monoclinic GeSi2N4 (Cc, No. 9), (001) in-plane biaxial strain of +2% | HSE06@PBE | calculated minimum direct band gap: 4.546 eV
SiO2 (C2), at 5 GPa | HSE06@PBE | calculated minimum direct band gap: 7.743 eV; vs measured: SiO2 (P42/mnm) at ambient pressure: optical gap = 8.75 eV (single crystal, 290 K, optical absorption threshold)
tetragonal Mg2SiO4 (I4/mmm, No. 139) | GW (G₀W₀@PBE) | calculated minimum direct band gap: 6.495 eV; vs measured: Mg2SiO4 (forsterite, Pnma): band gap = 8.4 eV (single crystal)
trigonal CdZnSe2 (P3m1, No. 156), constrained to the CdZnS2 lattice | DFT-LDA | calculated minimum direct band gap: 0.990 eV; vs measured: unstrained CdZnSe2 (alloy, F-43m): band gap = 2.1 eV (experimental value quoted from Adachi's 2009 compilation)
hexagonal RbCl (P63/mmc, No. 194) | HSE06@PBE | calculated minimum direct band gap: 5.882 eV; vs measured: RbCl (NaCl type, Fm-3m): band gap = 8.2 eV
cubic SrTiO3 (Pm-3m), -4.5% biaxial strain in the (111) plane, other dimensions held | DFT (PBEsol) | calculated minimum direct band gap: 2.057 eV; vs measured: unstrained SrTiO3 (cubic perovskite, Pm-3m): smallest direct gap = 3.77 eV (single crystal, 300 K, spectroscopic ellipsometry)
monoclinic TaNbS5 (P21/m, No. 11) | DFT (PBE) | calculated minimum direct band gap: 0.973 eV
orthorhombic Ag2ClBr (Amm2, No. 38), constrained to the In2ClBr lattice | DFT (PBE) | calculated minimum direct band gap: 1.394 eV